Calculated properties

We ran r²SCAN on ReLaK2N4 (I-4, no. 82) and found that its computed Eg is 2.29 eV.

When Sn2Ir (Fm-3m, no. 225) is calculated with LDA (VWN), the computed Eg is 0.00 eV. In experiments on it, the band gap is 0 eV (a metal, no gap).

We ran GGA-PBEsol on TaWMo3 (Cm) (-1.2% biaxial strain in the (001) plane) and found that its computed Eg is 0.00 eV.

We ran r²SCAN+D3(BJ) on SbSeBr (P3m1, no. 156) (ordered P3m1 structure with 12% unlike-atom pairs) and found that its computed Eg is 0.00 eV. In experiments on SbSeBr (Pnma), the band gap is 1.92 eV (single crystal, photoconductivity spectrum).

We ran r²SCAN on NbWCd2N4 (P-6m2, no. 187) (at a pressure of 10 GPa) and found that its computed Eg is 0.00 eV.

When FeSi-type RuSi is calculated with PBEsol+DMFT, the computed Eg is 0.21 eV. When it is measured, the band gap is 0.31 eV (activated resistivity).

We ran HSE on LuAgTe2 (R-3m, no. 166) and found that its computed Eg is 1.49 eV.

When MoTaHfS6 (R3, no. 146) is calculated with HSE (remark: doubtful), the computed Eg is 0.60 eV.

When Hg4Au3AgS4 (P-1, no. 2) (biaxially strained by +3% in the (100) plane, cell otherwise fixed) is calculated with HSE, the computed Eg is 1.96 eV.

We ran HSE06+D3 on W2SSe2Te (P3m1, no. 156) and found that its computed Eg is 1.12 eV.

When HgLiFrS2 (I-4m2, no. 119) is calculated with r²SCAN, the computed Eg is 1.53 eV.

We ran r²SCAN on Ru5Ni2Si4 (P3m1) and found that its computed Eg is 0.00 eV.

We ran DD-r²SCANH on C10H6Cl2N2S2 (P-1, no. 2) (at a pressure of 4 GPa) and found that its computed Eg is 3.96 eV.

When AuCu7 (Fm-3m) is calculated with HSEsol, the computed Eg is 0.00 eV.

We ran HSE on Ga7P2Bi4Sb (R3m, no. 160) (remark: doubtful) and found that its computed Eg is 0.25 eV.

We ran GGA-PBEsol on WP (P63/mmc, no. 194) and found that its computed Eg is 0.00 eV. Experimentally, WP (Pnma) has a band gap of 0 eV (a metal, no gap).

When HfAg2Cs2S4 (C222, no. 21) is calculated with r²SCANh, the computed Eg is 3.06 eV.

When Fe6InSi (R-3m) (spins ferromagnetic) is calculated with GGA-PBEsol, the computed Eg is 0.00 eV.

We ran TPSSh on Hg2PbSeTe2 (P3m1, no. 156) (at a pressure of 2 GPa) and found that its computed Eg is 0.00 eV.

We ran HSE on Al3NiTi (P3m1, no. 156) (keeping the TiAgAl3 lattice) and found that its computed Eg is 0.00 eV.

When PtZrS3Se (Cm, no. 8) is calculated with r²SCAN+D3(BJ), the computed Eg is 0.64 eV.

When TaLaMgBaO6 (F-43m, no. 216) is calculated with MS2, the computed Eg is 3.66 eV.

When AlRuCrHf (F-43m, no. 216) (ferromagnetic alignment) is calculated with SCAN+rVV10, the computed Eg is 0.54 eV.

We ran TM on Zn5RuZr (P4/mmm, no. 123) and found that its computed Eg is 0.00 eV.

When Ag4CuAuNb2Te8 (I-4m2) (at 1.5 GPa) is calculated with r²SCAN, the computed Eg is 1.14 eV.

We ran HSE on CdPtLa2Mg4 (Amm2, no. 38) and found that its computed Eg is 0.00 eV.

We ran HSE on Sn4Co2PdNi (Amm2) and found that its computed Eg is 0.00 eV.

When HfSn4S4Se6 (P3m1, no. 156) is calculated with B3PW91, the computed Eg is 1.84 eV.

When Al3Ga4Sb3As4 (Imm2, no. 44) is calculated with HSE12, the computed Eg is 1.27 eV.

We ran r²SCAN+SOC on ScAuSe2 (R-3m) and found that its computed Eg is 0.69 eV.

We ran HSE on Sn4Pb4SeTe7 (R3m, no. 160) and found that its computed Eg is 0.62 eV.

We ran PBEsol+U on Al3Cu2Y (P6/mmm, no. 191) and found that its computed Eg is 0.00 eV.